Computed values

GeSb4STe6 [P-3m1] by PET-MAD-S 1.6 (machine-learned potential) (remark: doubtful: it includes the strain energy of another functional's geometry) → ΔHf -0.15 eV per atom
Mn2Ti3AlS8 [R-3m] by PET-OMat-S (machine-learned potential) → ΔHf -1.09 eV per atom
V3CrN4 [R-3m] by PBEsol (remark: doubtful) → ΔHf -1.03 eV per atom
Mo2GaC [P-6m2] by r2SCAN → ΔHf -0.09 eV per atom
La4Au3Li [Pmm2] by HSE06 (remark: doubtful: it includes the strain energy of another functional's geometry) → ΔHf -0.60 eV per atom
Sc3Hf2TiIr6 [Cmmm] by r²SCAN+SOC → ΔHf -1.03 eV per atom
NbW2Re4 [I4mm] by r2SCAN → ΔHf 0.05 eV per atom
RbZnCO3F [P-6m2] by LDA (remark: doubtful: it includes the strain energy of another functional's geometry) → ΔHf -1.83 eV per atom
AgPtIn3 [P2/m] by PET-OMat-S (machine-learned potential) → ΔHf -0.21 eV per atom
K2PdH3Cl [Amm2] by SCAN → ΔHf -0.74 eV per atom
Mg2HfZrRh2Ga2 [P-4m2] by PET-OMat-S (machine-learned potential) → ΔHf -0.50 eV per atom
LiAsO2 [P21/m] by rev-vdW-DF2 → ΔHf -1.63 eV per atom
LuPd5Al4 [P4/mmm] by r2SCAN → ΔHf -0.89 eV per atom
ordered MgSb0.5As1.5 [Cmc21] by PBEsol → ΔHf -0.18 eV per atom
Ba3Pb4 [Immm] by PBEsol → ΔHf -0.52 eV per atom
Ti4PbN2 [Cmcm] by PET-OMAD-S (machine-learned potential) → ΔHf -1.15 eV per atom
Sc4AsTeSe3 [P1], P1 order by r²SCAN+SOC (remark: doubtful: it includes the strain energy of another functional's geometry) → ΔHf -1.70 eV per atom
MgAg5Al4 [P4/mmm] by PBEsol → ΔHf -0.08 eV per atom
NbNi7 [P-6m2] by r2SCAN → ΔHf -0.06 eV per atom
LaRu2In2B [P4/mmm] by LAK (remark: doubtful: it includes the strain energy of another functional's geometry) → ΔHf -0.42 eV per atom
Nb2ZrSeTe5 [P3m1] by HSE06+D3(BJ) (remark: doubtful: it includes the strain energy of another functional's geometry) → ΔHf -0.70 eV per atom
Y2O [I41/amd] by LDA (remark: doubtful: it includes the strain energy of another functional's geometry) → ΔHf -2.19 eV per atom
Cu2ZnSnS4 [Ama2] by TPSS (remark: doubtful: it includes the strain energy of another functional's geometry) → ΔHf -0.33 eV per atom [observed: Cu2ZnSnS4 (I-4): formation enthalpy = -467.6 kJ/mol]
Fe5GaAl2 [P4/mmm] by PET-OMat-S (machine-learned potential) → ΔHf -0.18 eV per atom
NbNi2Si2 [I4/mmm] by TM → ΔHf -0.70 eV per atom
Mo5CoPd3Pt [Pmm2] by MACE-MPA-0 (machine-learned potential) → ΔHf -0.02 eV per atom
La4Si2O [I4/mmm] by PBEsol → ΔHf -1.21 eV per atom
Nb3TiC2Ge2 [P3m1] by r2SCAN → ΔHf -0.69 eV per atom
ZrVW [Imma] by PBEsol → ΔHf -0.08 eV per atom
Cs3Cu2Cl3IBr [I-4m2] by r2SCAN → ΔHf -1.46 eV per atom
VNi3 [P63/mmc] by LDA → ΔHf -0.27 eV per atom
HgZnSSe [R3m] by PBEsol → ΔHf -0.43 eV per atom